{"formula": "CuAu-ordered Ga2PAs", "measured": "Ga2PAs (alloy, F-43m): band gap = 2.0 eV (300 K)", "xc": "GW (G0W0@PBE)", "calculated band gap E_g [eV]": 1.66}
{"formula": "wurtzite CdO", "case": "under uniaxial strain of -2% in the [11-20] direction", "measured": "unstrained CdO (rock-salt, Fm-3m): density = 8.15 g/cm³", "xc": "DFT (PBEsol)", "lattice parameter a [Å]": 3.641, "cell parameter along the c axis [Å]": 5.723, "density [g cm⁻³]": 6.588, "avg. NN distance r_NN [Å]": 2.185, "shortest O–X distance (X in the first shell) [Å]": 2.185, "largest O–ligand distance in the first coordination shell [Å]": 2.207}
{"formula": "Zr2CuAsP", "sg": "P3m1", "xc": "r²SCAN+SOC", "calculated band gap E_g [eV]": 0.00}
{"formula": "rhombohedral Sc2V3Rh", "sg": "No. 166", "xc": "SevenNet-0 (machine-learned potential)", "remark": "without LO-TO splitting", "maximum zone-center phonon frequency (no LO-TO splitting) [cm-1]": 265}
{"formula": "hexagonal Mg2Sc2O5", "sg": "No. 194", "xc": "hybrid DFT (HSE06)", "calculated minimum direct band gap [eV]": 5.166, "hole effective mass m_h* harmonically averaged over directions [mₑ]": 1.543}
{"formula": "hexagonal CdSe", "measured": "volume = 28.05 Å³/atom (diffraction)", "xc": "r²SCAN+D3(BJ)", "volume per atom [A^3/atom]": 28.5}
{"formula": "rhombohedral Cd5S4Se", "sg": "No. 160", "case": "under biaxial strain of -0.5% in the (0001) plane", "xc": "DFT (LDA)", "calculated minimum direct band gap [eV]": 0.424}
{"formula": "TaMoCo", "sg": "P3m1", "xc": "DFT (r2SCAN)", "density [g cm⁻³]": 12.20, "avg. NN distance r_NN [Å]": 2.692, "lattice parameter a [Å]": 2.767, "cell parameter along the c axis [Å]": 6.894, "mean bond length between the Ta site and its 12 nearest neighbours [Å]": 2.818}
{"formula": "rhombohedral Al2W5", "sg": "No. 166", "xc": "DFT (r2SCAN)", "density of states within about 0.2 eV of the Fermi energy [states/eV per atom]": 0.705, "G_Hill [GPa]": 81.10, "VRH-averaged elastic modulus E [GPa]": 217.0, "elastic stiffness c11 [GPa]": 393.3, "elastic stiffness c12 [GPa]": 162.4, "elastic stiffness c13 [GPa]": 110.1}
{"formula": "tetragonal Ca3SnO5", "sg": "No. 140", "xc": "rigid-ion Morse (force field)", "remark": "without LO-TO splitting", "maximum zone-center phonon frequency (no LO-TO splitting) [cm-1]": 830}
{"formula": "LaSeO", "sg": "Cmce", "xc": "DFT (PBEsol)", "onset energy of strong light absorption (abs. coeff. 10/μm) [eV]": 1.790, "optical reflectivity at a wavelength of 589 nm [%]": 30.55, "n(589 nm)": 3.282, "imaginary part of the refractive index at 589 nm": 0.752, "n(193 nm)": 2.463, "imaginary part of the refractive index at 193 nm": 1.587}
{"formula": "tetragonal CaTiO3", "sg": "No. 140", "case": "under uniaxial strain of -0.75% in the [110] direction", "xc": "rigid-ion Morse (force field)", "remark": "without LO-TO splitting", "maximum zone-center phonon frequency (no LO-TO splitting) [cm-1]": 902}
{"formula": "triclinic C6H8N10O10", "sg": "No. 2", "case": "6 GPa", "xc": "HISS", "CBM effective mass [mₑ]": 3.70}
{"formula": "monoclinic Ag2SiSe3", "sg": "No. 14", "xc": "hybrid DFT (HSE06)", "volume per atom [A^3/atom]": 24.9}
{"formula": "monoclinic C6Cl2N2S4", "sg": "No. 14", "case": "6 GPa", "xc": "HSE06+D3(BJ)", "remark": "doubtful", "hole effective mass m_h* harmonically averaged over directions [mₑ]": 1.226}
{"formula": "beta-Ge3N4", "sg": "P63/m", "xc": "MS0", "CBM effective mass [mₑ]": 0.24}
{"formula": "tetragonal Hf2FePtSb2", "sg": "No. 122", "case": "under biaxial strain of +1.2% in the (001) plane", "xc": "hybrid DFT (HSE06)", "lattice parameter a [Å]": 6.276, "cell parameter along the c axis [Å]": 12.16, "density [g cm⁻³]": 11.81, "avg. NN distance r_NN [Å]": 2.649, "shortest Hf–X distance (X in the first shell) [Å]": 2.644, "largest Hf–ligand distance in the first coordination shell [Å]": 3.334}
{"formula": "Hg2Zn3S2Te3", "sg": "R3m", "xc": "DFT (PBEsol)", "formation enthalpy [eV/atom]": -0.32}
{"formula": "CsO2Cl", "sg": "Cmcm", "case": "+1.5% biaxial strain in the (100) plane", "xc": "DFT (PBEsol)", "volume per atom [A^3/atom]": 23.1}
{"formula": "Pt2CoRu5Al8", "sg": "I4/mmm", "case": "-2% biaxial strain in the (100) plane", "xc": "DFT (PBEsol)", "calculated band gap E_g [eV]": 0.00}
{"formula": "monoclinic Zr4HfVN6", "sg": "No. 12", "xc": "PET-OMat-S (machine-learned potential)", "volume per atom [A^3/atom]": 13.1}
{"formula": "MoWCo4Ni2", "sg": "Cmmm", "case": "+1.2% biaxial strain in the (010) plane", "xc": "DFT (PBEsol)", "density of states within about 0.2 eV of the Fermi energy [states/eV per atom]": 1.214, "E(ε) − E(0) [meV per atom]": 3.619, "mean in-plane normal stress in the tension-positive convention [GPa]": 4.077}
{"formula": "tetragonal La2Ir3CuAl4", "sg": "No. 115", "xc": "DFT (PBEsol)", "lowest optical-branch frequency at the BZ center (negative for an imaginary mode) [cm-1]": 48.47}
{"formula": "Mn14CrCo", "sg": "P4/mmm", "case": "at 12 GPa", "xc": "DFT (r2SCAN)", "volume per atom [A^3/atom]": 10.1}
{"formula": "trigonal Sb4TeSe3Cl4", "sg": "No. 156", "case": "under biaxial strain of -1.6% in the (0001) plane", "xc": "DFT (LDA)", "volume per atom [A^3/atom]": 26.7}
{"formula": "orthorhombic CuSbTe2", "sg": "No. 65", "xc": "DFT (PBEsol)", "remark": "doubtful", "Fermi velocity averaged over the Fermi surface [10⁵ m/s]": 7.347}
{"formula": "orthorhombic Zr2NbNi4Si4", "sg": "No. 44", "xc": "DFT (r2SCAN)", "density of states within about 0.4 eV of the Fermi energy [states/eV per atom]": 0.476}
{"formula": "monoclinic PbSnMgTe3", "sg": "No. 15", "case": "C2 ordering, 71% unlike pairs", "xc": "AK13", "remark": "doubtful", "CBM effective mass [mₑ]": 0.28}
{"formula": "triclinic In4BiAs2", "sg": "No. 1", "case": "lattice parameters set to Sn4BiAs2 values", "xc": "DFT (PBEsol)", "calculated band gap E_g [eV]": 0.00}
{"formula": "Zr4TaC5", "sg": "I4/m", "xc": "DFT (PBEsol)", "density of states within about 0.2 eV of the Fermi energy [states/eV per atom]": 0.207}
{"formula": "orthorhombic V4Nb2MoWTe16", "sg": "No. 38", "xc": "BEEF-vdW", "remark": "doubtful: it includes the strain energy of another functional's geometry", "formation enthalpy [eV/atom]": -0.27}
{"formula": "orthorhombic SrPd2In", "sg": "No. 51", "xc": "SevenNet-l3i5 (machine-learned potential)", "remark": "doubtful: it relaxed to a cell whose proportions differ from the given one's by over 8%", "formation enthalpy [eV/atom]": -0.60}